Within r2SCANh, Na2BeSiO4 [I-4] is found to have a V/N of 10.4 Å^3/atom. When Na2BeSiO4 (Pca21) is measured, the volume is 10.51 Å³/atom (diffraction).

monoclinic (C<sub>2</sub>H<sub>10</sub>N<sub>2</sub>)(Br<sub>2</sub>)Br<sub>2</sub> [C2/c] was studied in HSE06+D3, where its V/N equals 12.8 Å^3/atom.